Calculations on cadmium metasilicate (CdSiO3) (R-3c) with mBEEF yield a V/N of 9.2 Å3/atom. Experimentally, CdSiO3 (P21/c) has a volume of 12.62 Å³/atom (293 K, diffraction).
With DFT-PBEsol, we obtain for Cs2GeCl5Br (I4mm) a V/N of 30.0 Å3/atom.
Calculations on TaAl2 (Fddd) with PET-OMat-S (machine-learned potential) yield a V/N of 16.7 Å3/atom.
Calculations on Hf6PdSn (P3) with DFT-r2SCAN yield a V/N of 20.6 Å3/atom.